{"formula": "ordered Ga0.75Al0.25As0.75Sb0.25", "sg": "Amm2, orthorhombic", "xc": "MACE-MPA-0 (machine-learned potential)", "Debye characteristic temperature from elastic data [K]": 277.0}
{"formula": "Y2ScRh3Ni3In3", "sg": "Imm2, orthorhombic", "case": "(010)-plane biaxial strain: -0.5%", "xc": "hybrid DFT (HSE06)", "density of states N(E) averaged over approximately E_F ± 0.4 eV [states/eV per atom]": 0.438, "strain energy [meV/atom]": 0.597, "average in-plane stress (tensile positive) [GPa]": -1.211}
{"formula": "Hf3S", "sg": "R-3c", "xc": "DFT (r2SCAN)", "density ρ [g cm⁻³]": 11.40, "nearest-neighbor distance averaged over all atoms [Å]": 2.444, "cell length a [Å]": 5.840, "c-axis lattice parameter [Å]": 16.79, "mean Hf-site bond distance (CN = 2) [Å]": 2.444}
{"formula": "Mg3HfZrTiN6", "sg": "C2, monoclinic", "xc": "r2SCAN+D3(BJ)-ATM", "harmonic mean of the directional hole effective masses [m₀]": 0.468}
{"formula": "MgHgZnS3", "sg": "Imm2, orthorhombic", "xc": "DFT (PBEsol)", "calculated band gap [eV]": 1.19}
{"formula": "GaGeIO6", "sg": "P312, trigonal", "xc": "HLE17", "conduction-band effective mass [m₀]": 0.65}
{"formula": "CoNiCd2", "sg": "P4/mmm, tetragonal", "xc": "hybrid DFT (HSE06)", "remark": "without LO-TO splitting", "highest optical phonon frequency at Γ [1/cm]": 221}
{"formula": "Nb5Pd", "sg": "Cmmm, orthorhombic", "case": "(010)-plane biaxial strain: +1%", "xc": "DFT (PBEsol)", "calculated band gap [eV]": 0.00}
{"formula": "SrMg3Si2", "sg": "Pn-3m, cubic", "xc": "hybrid DFT (HSE06)", "remark": "doubtful", "harmonic mean of the directional hole effective masses [m₀]": 1.427}
{"formula": "CsRbPdH4", "sg": "P-4n2, tetragonal", "xc": "hybrid DFT (HSE06)", "calculated band gap [eV]": 4.26}
{"formula": "BaGeF4", "sg": "Amm2, orthorhombic", "xc": "DFT (PBEsol)", "bulk modulus [GPa]": 43}
{"formula": "Ta2Al3", "sg": "P4/m", "xc": "r2SCAN-L", "density of states N(E) averaged over approximately E_F ± 0.2 eV [states/eV per atom]": 0.433}
{"formula": "Au5Cu", "sg": "P-3m1", "xc": "DFT (r2SCAN)", "mean atomic volume [Å³/atom]": 16.7}
{"formula": "Zr2VAlN2", "sg": "Imm2, orthorhombic", "case": "in the unit cell of Ti2VAlN2", "xc": "r2SCAN+SOC", "remark": "doubtful: the average over energy may be far from the value at the Fermi level itself, and can even change the other way", "density of states N(E) averaged over approximately E_F ± 0.2 eV [states/eV per atom]": 0.559}
{"formula": "tetragonal SiS2", "case": "+2.25% uniaxial deformation along [110]", "xc": "hybrid DFT (HSE06)", "calculated band gap [eV]": 4.30}
{"formula": "ordered Cd0.5Zn0.5Se", "sg": "R3m, rhombohedral", "case": "(0001)-plane biaxial strain: +1%", "xc": "hybrid DFT (HSE06)", "calculated band gap [eV]": 1.69, "observed": "unstrained Cd0.5Zn0.5Se (alloy, F-43m): band gap = 2.1 eV (experimental value quoted from Adachi's 2009 compilation)"}
{"formula": "ScLa", "sg": "P4/nmm", "xc": "mBEEF", "mean atomic volume [Å³/atom]": 30.3}
{"formula": "r-BN", "sg": "R3m", "xc": "GFN1-xTB (tight binding)", "mean atomic volume [Å³/atom]": 9.2, "observed": "BN (F-43m): volume = 5.91 Å³/atom (diffraction)"}
{"formula": "Y4GePTe2", "sg": "P2/m", "xc": "optPBE-vdW", "calculated band gap [eV]": 0.00}
{"formula": "BeCdSe2", "sg": "Pmn21", "xc": "DFT (r2SCAN)", "ε_∞ (isotropic average)": 6.147, "directionally averaged long-wavelength refractive index": 2.479}
{"formula": "rock-salt HfC", "sg": "Fm-3m", "xc": "HSE12s+SOC", "density of states N(E) averaged over approximately E_F ± 0.2 eV [states/eV per atom]": 0.103}
{"formula": "Y2NiZnSi2", "sg": "Pmm2, orthorhombic", "xc": "DFT (PBEsol)", "bulk modulus [GPa]": 99}
{"formula": "Zr3S2Se4", "sg": "P3m1, trigonal", "xc": "rVV10", "E_form [eV per atom]": -1.44}
{"formula": "TeSeO6", "sg": "R-3, rhombohedral", "xc": "DFT (PBEsol)", "remark": "without LO-TO splitting", "highest optical phonon frequency at Γ [1/cm]": 735}
{"formula": "Cd5Se3Te2", "sg": "Imm2", "case": "-0.8% biaxial strain in the (010) plane", "xc": "hybrid DFT (HSE06)", "calculated band gap [eV]": 1.29, "observed": "CdSe0.6Te0.4 (hexagonal, P63mc): band gap = 1.55 eV (film, optical absorption)"}
{"formula": "Sn3Ge2Si", "sg": "I-4m2, tetragonal", "xc": "DFT (r2SCAN)", "E_form [eV per atom]": 0.07}
{"formula": "ordered Mg0.375Cd0.125Zn0.5Se", "sg": "P3m1, trigonal", "case": "in the unit cell of Mg3CdZn4S8", "xc": "hybrid DFT (HSE06)", "calculated band gap [eV]": 2.52}
{"formula": "Pt2CuGa", "sg": "Fm-3m, cubic", "xc": "DFT (r2SCAN)", "E_form [eV per atom]": -0.46}
{"formula": "Ba2PbF6", "sg": "Immm, orthorhombic", "xc": "MS-B86bl", "E_form [eV per atom]": -3.24}
{"formula": "Sr2MnPbTe4", "sg": "P2/m, monoclinic", "xc": "DD-RSH-CAM", "largest local spin magnetic moment μ_spin [μ_B]": 4.848}
{"formula": "ScSnO2", "sg": "R-3m, rhombohedral", "case": "in the unit cell of InSnO2", "xc": "SOGGA", "density of states N(E) averaged over approximately E_F ± 0.2 eV [states/eV per atom]": 0.114}
{"formula": "Ga5P2As2Sb", "sg": "R3m", "case": "+1% biaxial strain in the (10-10) plane, other dimensions held", "xc": "DFT (PBEsol)", "lowest q = 0 optical phonon frequency ν_opt (minus sign if imaginary) [1/cm]": 38.55}